Simulation summary

FeB2 [Pnma], (100) surface, 7.2 Å film
functional: r2SCAN meta-GGA
work function: 5.2 eV

hexagonal BaTiO3 [P63/mmc, No. 194], Fe at the Ti position (site 2 of 2), 1/6 substitution
functional: r2SCAN meta-GGA
net spin moment of the cell: 4 μB
largest spin moment on one atom: 3.415 μB

ZnSiCS [R3m], As substituting for C, 1 in 7
functional: r2SCAN meta-GGA
remark: doubtful: it relaxed to a cell whose proportions differ from the given one's by over 8%
density of states within about 0.4 eV of the Fermi level: 0.186 states/eV per atom

Zn2SeTe [R3m], (11-20) surface, 8.3 Å film
functional: PW91
electron affinity: 3.7 eV

Pt3 S8 Ta1, two-dimensional crystal
functional: DFT (PBE)
remark: doubtful
density of states within about 0.4 eV of the Fermi level: 0.274 states/eV per atom

monoclinic CoGe(110) slab, 3.6-Å-thick slab
functional: DFT (PBE)
mean distance to the nearest neighbour: 2.277 Å
distance between the film's outermost nuclei: 3.752 Å
shortest distance between two atoms: 2.259 Å

cubic Na2MoO4, Nb at the Mo position, 1/8 substitution
functional: r2SCAN meta-GGA
calculated widest gap near the Fermi level: 4.617 eV
calculated gap between filled and empty levels: 0.000 eV
observed: undoped Na2MoO4 (Fd-3m): optical gap = 4.57 eV (absorption edge from [F(R)hv]^2 plot, UV-Vis diffuse reflectance)

L10 NiPt, neutral Pt-site vacancy, Pt-rich environment, 32 atoms per supercell
functional: r2SCAN meta-GGA
remark: doubtful: it includes the strain energy of another functional's geometry
defect formation energy: 2.0 eV

Cs4 I8 In1 Tl3 [P-3m1, No. 164]
functional: DFT (PBEsol)
remark: doubtful: it includes the strain energy of another functional's geometry
energy of formation: -1.2 eV/atom

N1 Ta1, film, in (11-20) orientation,, ~7 Å thick, outermost Ta replaced by W
functional: DFT (PBEsol)
density of states within about 0.2 eV of the Fermi level: 0.507 states/eV per atom

HfSiO4 [I41md]
functional: DFT (PBE)
volume: 10 Å³/atom
observed: HfSiO4 (I41/amd): volume = 10.73 Å³/atom (diffraction)

Ga1 In1 Te2, two-dimensional crystal
functional: MS2
remark: doubtful
ionization energy: 5.6 eV